ThCr2Si2-type BaRu₂As₂(101) slab (I4/mmm), thickness t = 7.9 Å | PBEsol (remark: doubtful: it includes the strain energy of another functional's geometry) | surface formation energy: 1.49 J/m^2
beta-niobium subnitride | r2SCAN (remark: doubtful: it includes the strain energy of another functional's geometry) | formation enthalpy: -1.05 eV/atom; vs expt.: formation enthalpy -255.6 kJ/mol (298.15 K, combustion bomb calorimetry)
monoclinic GaAl₂N₃ (P2), C incorporated on the N sublattice (next to 2 Al and 2 Ga), 1 out of 12 | r2SCAN | substitution energy E_sub: 4.38 eV
cubic LiCd(111) slab (Fd-3m), thickness t = 11.2 Å | LDA | density of electronic states g(E) within roughly 0.2 eV on either side of the Fermi level: 0.343 states/eV per atom
zinc-blende indium monobismuthide(110) slab, thickness t = 9.5 Å | PBEsol | ionization potential: 4.17 eV
vacancy-ordered double perovskite cesium hexachlorostannate(IV) (Fm-3m), (111) face, thickness t = 17.9 Å | PBEsol | electron affinity: 4.09 eV
γ′-Cu₃Al | PBE+D3 | density of electronic states g(E) within roughly 0.4 eV on either side of the Fermi level: 0.301 states/eV per atom
Sn3N4 (P31c), neutral Sn vacancy (site 1 of 2), 28-atom cell, N-rich | LDA (remark: doubtful: it includes the strain energy of another functional's geometry) | formation energy E_f: 9.25 eV
In5P2As3 (Cm), neutral In vacancy (site 5 of 5), 30-atom cell | LDA | largest local spin magnetic moment μ_spin: 0.264 Bohr magnetons
trigonal MgZn₂Se₃(11-20) slab (P3m1), thickness t = 4.1 Å | HSE06 | ionization potential: 6.55 eV
BiSbSe₃, sheet | PBEsol | electron affinity: 5.03 eV
L10 iron palladium(110) slab (P4/mmm), thickness t = 7.6 Å | PBEsol | surface formation energy: 2.19 J/m^2
rhombohedral ScIn₃O₆ (R3) | HSE06 | computed electronic band gap: 3.70 eV
CaF2-type nickel disilicide(111) slab, thickness t = 6.3 Å | PBEsol | computed electronic band gap: 0.00 eV
GaAl2P3 (P3m1), (11-20) surface, 5.8 Å film | PBEsol | ionization potential: 5.60 eV
monoclinic PtPdGeSi (P2₁/m) | PBEsol | formation enthalpy: -0.60 eV/atom
monoclinic digallium triselenide | PBE | unit-cell parameter a: 6.812 Å | cell length b: 11.99 Å | unit-cell parameter c: 6.775 Å; vs expt.: a = 6.661, b = 11.652, c = 6.649 Å (X-ray powder diffraction, on the paper's own axes)
1T-platinum(IV) selenide, sheet, thickness of 2 layers | r2SCAN+rVV10 | ionization potential: 5.07 eV
hexagonal Ca₃BAsO₃ (P6₃/mmc), neutral Ca vacancy (6-fold site), 48-atom supercell | PBE | net μ_spin per cell: 1.999 Bohr magnetons | largest local spin magnetic moment μ_spin: 0.257 Bohr magnetons
monoclinic ordered Ge₀.₂Si₀.₈ (C2/m), neutral Si vacancy (site 2 of 4), 30-atom supercell | LDA | net μ_spin per cell: 0.003 Bohr magnetons | largest local spin magnetic moment μ_spin: 0.001 Bohr magnetons
Pt₃Zn, (111) film, about 9 Å thick, with gallium in place of the outermost zinc | WC | computed electronic band gap: 0.00 eV
trigonal ordered Ge₀.₈₇₅Si₀.₁₂₅ (P3m1) | HSE06 | computed max. energy gap near EF: 0.719 eV | computed gap between the highest occupied and lowest unoccupied levels: 0.719 eV
L12 AgPt₃(111) slab, thickness t = 6.8 Å | PBEsol | workfunction: 5.54 eV
trigonal Pt₃TeSe₅ (P31m), Ag incorporated on the Pt sublattice, 1 out of 9 | rev-vdW-DF2 | unit-cell parameter a: 6.674 Å | unit-cell parameter c: 5.009 Å | mean dopant-site bond length (CN = 6): 2.704 Å | ΔV_atom/V_atom: 0.352 %
trigonal ordered ScTe₀.₅Se₀.₅ (P3m1), S incorporated on the Te sublattice (site 2 of 3), 1 out of 9 | PBE+D3(BJ) | density of electronic states g(E) within roughly 0.4 eV on either side of the Fermi level: 0.561 states/eV per atom
hexagonal MgScPtSi (P6₃mc) | PW91 | density of electronic states g(E) within roughly 0.2 eV on either side of the Fermi level: 0.286 states/eV per atom
cubic LiCdPtSn (F-43m), neutral Pt vacancy, 32-atom supercell, referenced to the pure elements | r2SCAN | formation energy E_f: 1.86 eV
Li3AgPCl (R3m), (11-20) surface, 3.5 Å film | PBEsol | electron affinity: 2.09 eV
tetragonal NaBiO₂ (I4₁/amd) | r2SCAN | reciprocal of the direction-averaged inverse hole effective mass: 0.241 mₑ
MgBi2TiS6 (R3), Zn substituting for Bi (site 2 of 2), 1 in 6 | PBEsol | unit-cell parameter a: 6.589 Å | unit-cell parameter c: 17.04 Å | mean dopant-site bond length (CN = 6): 2.563 Å | ΔV_atom/V_atom: -3.451 %
monoclinic HfZrSe₂Te₂ (Pm) | PBE+D3(BJ) | atomic volume: 26.5 Å^3/atom
orthorhombic titania(010) slab (Pnma), thickness t = 7.5 Å | RPBE | electron affinity: 4.31 eV; vs expt.: TiO2 (phase not stated): electron affinity 4 eV